{"compound": "Al2GaP3 (100)", "space_group": "I-4m2, #119", "system": "thickness t = 7.7 Å", "method": "DFT-PBEsol", "surface energy σ [J/m^2]": 0.95}
{"compound": "InCdNiLi (110)", "space_group": "F-43m, #216", "system": "thickness t = 9.0 Å", "method": "PET-OMat-S (machine-learned potential)", "surface energy σ [J/m^2]": 0.85}
{"compound": "Pb4Se3S", "space_group": "Pm-3m, #221", "method": "DFT-PBE", "Γ-point frequency of the computational cell's topmost phonon branch [cm^-1]": 98.91, "ΔE_mix vs. Fm-3m PbS and Fm-3m PbSe [meV/atom]": 10.19}
{"compound": "RuCo3", "space_group": "P63/mmc, #194", "method": "DFT-r2SCAN", "density of electronic states g(E) within roughly 0.4 eV on either side of the Fermi level [states/eV per atom]": 1.101, "degree of spin polarisation around EF [%]": -12.20, "max. atomic spin moment ms [μ_B]": 1.702}
{"compound": "ZrHfN (100)", "space_group": "Pmn21, #31", "system": "thickness t = 8.2 Å", "method": "PET-OMat-S (machine-learned potential)", "surface energy σ [J/m^2]": 2.10}
{"compound": "BiSbO4", "space_group": "Cmmm", "method": "DFT-PBE", "mean atomic volume [A^3/atom]": 14.8, "measured": "BiSbO4 (C2/c): volume = 12.86 Å³/atom (293 K, diffraction)"}
{"compound": "GeSb2Se2Te2", "space_group": "R3m, #160", "system": "freestanding sheet, layer number N = 1", "method": "DFT-r2SCAN", "electron band mass [m₀]": 0.12}
{"compound": "AlGaS3 (010)", "space_group": "Cm, #8", "system": "thickness t = 5.4 Å", "method": "DFT-PBEsol", "surface energy σ [J/m^2]": 0.35}
{"compound": "MgCu2O3", "space_group": "Pmmn", "system": "(100) surface, 4.0 Å film", "method": "DFT-PBEsol", "surface energy σ [J/m^2]": 1.01}
{"compound": "wurtzite BN", "system": "substitutional carbon on the nitrogen site (C_{N}), 4.17% C doping", "method": "DFT-PBEsol", "a-axis lattice constant [Å]": 2.547, "cell length c [Å]": 4.217, "⟨dNN⟩ (dopant site, 4-fold coordination) [Å]": 1.577, "change in cell volume per atom [%]": 0.599}
{"compound": "Ga2In2SSe3", "space_group": "P3m1, #156", "system": "neutral indium monovacancy (V_{In}) (site 2 of 2), simulation box of 32 atoms", "method": "PBE+D3(BJ)", "mean outward relaxation of the nearest neighbours around the defect [Å]": -0.803, "maximum host-atom displacement [Å]": 1.322}
{"compound": "4H-SnS2", "space_group": "P63mc, #186", "system": "freestanding sheet, layer number N = 1", "method": "DFT (LDA)", "electron affinity χ [eV]": 5.40, "measured": "SnS2 (P-3m1): electron affinity = 4.16 eV (single crystal, 300 K, slight surface contamination, possible band bending, XPS and IPES)"}